* intermetallic FeCoPdNi [Pmmm]: DFT-PBE net magnetic moment μ 1.4 μ_B/atom; vs measured: Fe0.25Co0.25Ni0.25Pd0.25 (alloy, Fm-3m): saturation moment per atom = 1.458 μB (50 K, isothermal magnetization curve)
* Si4C3Ge [P-4m2]: DFT-PBE density of electronic states g(E) within roughly 0.2 eV on either side of the Fermi level 0.180 states/eV per atom
* ordered LaRu3Si0.5Ge1.5 [P-6m2], biaxially strained by -3.6% in the (0001) plane: DFT-PBEsol lattice parameter a 5.410 Å, length of lattice vector c 7.705 Å, mass density 9.608 g cm⁻³, mean nearest-neighbour (NN) spacing 2.574 Å, shortest center-to-vertex distance in the La coordination polyhedron 3.124 Å, maximum distance from La to its first-shell neighbors 3.853 Å
* TiN [P63/mmc]: DFT-PBEsol density of electronic states g(E) within roughly 0.2 eV on either side of the Fermi level 0.353 states/eV per atom
* spinel FeCr2S4 [Fd-3m], -1.5% biaxial strain in the (001) plane, other dimensions held: DFT-PBE (remark: not the ground state) largest local magnetic moment (spin contribution) 2.988 Bohr magnetons, E_strain 4.619 meV per atom, average in-plane stress (tensile positive) -2.525 GPa; vs measured: unstrained FeCr2S4 (Fd-3m): ordered moment = 3.69 μB (for Fe, 4 K, neutron powder diffraction)
* Cu2ZnSnO4 [P-3m1]: MACE-MPA-0 (machine-learned potential) (remark: without LO-TO splitting) highest phonon wavenumber at q = 0 (without LO–TO splitting) 658 cm^-1
* Sb2S3 [Pnma]: PBE+D3(BJ) (remark: without LO-TO splitting) highest phonon wavenumber at q = 0 (without LO–TO splitting) 325 cm^-1
* SnPtSe4 (tin platinum selenide), 2D form: DFT-PBEsol calculated E_g 0.8 eV